How well do first-principles methods describe quasi-skutterudite Sr3Rh4Sn13 (Pm-3n)?

Volume: experiment: 23.54 Å³/atom (diffraction) | calculated: r²SCAN 24 Å³/atom
Band gap: experiment: 0 eV (cP40, a metal, no gap) | calculated: r²SCAN 0.00 eV